[r2SCAN meta-GGA] TaRh4Zn3 in P4/mmm: formation energy = -0.64 eV/atom
[r2SCAN meta-GGA] Sc2GaGe in Amm2: volume = 19.4 Å³/atom
[r2SCAN+D4] Ge3Te4 in R-3m: exfoliation energy = 18.7 meV/Å²
[r2SCAN+rVV10] Gd3Au2In3(11-21) slab in P-62m: surface energy = 1.19 J/m2
[r2SCAN meta-GGA] Li2MgIn in Fm-3m: shear modulus = 25 GPa, Young's modulus = 59 GPa
[r2SCAN meta-GGA] Hf2ZrNi4Si4 in Immm, interstitial carbon (C_i): binding energy of one added C atom = -2.30 eV, volume that one added C atom takes up = 8.3 Å³, change of the cell's net moment with one C atom added = 0.00 μB
[r2SCAN meta-GGA] Cs10BiAsS8Cl4(010) slab in Imm2: surface energy = 0.16 J/m2
[HSE06+D3] MoTe7S16 in R-3m: computed band gap = 0.00 eV
[HSE06+D3] Bi2Ge2Te5 in P-3m1: formation energy = -0.17 eV/atom [lab value: formation enthalpy -210 kJ/mol (powder, 298 K, EMF of concentration cells)]
[r2SCAN meta-GGA] KZrS2 in R-3m: density = 3.59 g/cm³, energy above competing phases = 2 meV/atom, cohesive energy = 4.87 eV/atom, states at Fermi level = 0.41 per eV per atom
[r2SCAN meta-GGA] Ba5Au2O8 in I4/mmm, spin-unpolarized: computed least direct gap = 1.65 eV
[r2SCAN meta-GGA] Ni7VS16 in R-3 (remark: the magnetic order is undecided): largest atomic moment = 2.08 μB, magnetisation = 0.03 T, lead of parallel spins over the best other order = -119 meV per magnetic atom
[G0W0 with spin-orbit coupling] Nb2MoO8 in P1: computed band gap = 3.66 eV
[r2SCANh] Cu8Hg3WSi4Te8Se8 in P1: largest atomic moment = 0.97 μB, magnetisation = 0.03 T
[r2SCAN meta-GGA] Ti9C2O4(0001) slab in P-3c1: surface energy = 2.10 J/m2
[an optimally tuned hybrid (PBE-based, with a spin-orbit correction)] Sr3InP3 in Pnma: computed excess of the least direct gap over the band gap, by the optimally tuned hybrid = 0.00 eV
[r2SCAN meta-GGA] YMn8Fe4(40-1) slab in Cm: surface energy = 2.03 J/m2
[RPBE] A15 V3Pd(110) slab in Pm-3n, slab: large: adsorption energy of S by RPBE = -3.37 eV
[r2SCAN meta-GGA] Nd2Ni2In in P4/mbm, (301) surface, no spin: work function = 3.14 eV
[r2SCAN meta-GGA] Zr5Co4Ni in P4/mmm: root-mean-square Fermi velocity = 3.69 10⁵ m/s, plasma frequency along a = 4.56 eV, plasma frequency along b = 4.56 eV, plasma frequency along c = 2.22 eV
[r2SCAN+U] Ba2NiUO6 in Fm-3m, interstitial sodium (Na_i) (remark: with one Ni atom pushed out of its site): voltage for one added Na atom = -1.33 V, volume that one added Na atom takes up = 25.7 Å³
[HSE06 hybrid DFT] Rb2Pd3PtO6 in R-3m: computed band gap = 2.70 eV
[r2SCAN+U] Tl2Ni3F8 in C2/m: volume = 16.0 Å³/atom
[r2SCAN meta-GGA] Zr3Nb6C8 in P-31m: magnetic moment = 0.00 μB/atom
[r2SCAN meta-GGA] Ho2AlSi2(121) slab in Immm: adsorption energy of whole H2 in r2SCAN = -0.23 eV
[r2SCAN meta-GGA] Zr8N7 in C2/m: surface energy of the lowest termination of the easiest face = 1.53 J/m², work function of the lowest termination of the easiest face = 2.70 eV
[r2SCAN meta-GGA] orthorhombic MgGeN2(010) slab: semilocal electron affinity = 2.55 eV, semilocal ionisation energy = 5.93 eV
[r2SCAN meta-GGA] Os3PtAl4(110) slab in P4/mmm: surface energy = 2.30 J/m2
[r2SCAN+rVV10] Rb3YF6 in Fm-3m: formation energy = -3.53 eV/atom
[r2SCAN meta-GGA] HfCrAl6 in P4/mmm: shear modulus = 90 GPa, Young's modulus = 211 GPa
[r2SCAN+U] VSbO5 in C2/c, neutral vanadium vacancy (Vac_V): change of the net moment by a vacancy = 1 μB
[G0W0 with spin-orbit coupling] Ag2S3 in Fdd2: computed band gap = 2.04 eV